Within r²SCAN, barium sodium sulfide (BaNa$_2$S$_2$) [P$\bar{3}$m1, No. 164] is found to have a volume of 27.0 Å³/atom.
Within CHGNet 0.3.0 (machine-learned potential), orthorhombic lanthanum orthotantalate is found to have a volume of 14.1 Å³/atom. Experiment gives it a volume of 13.72 Å³/atom (diffraction).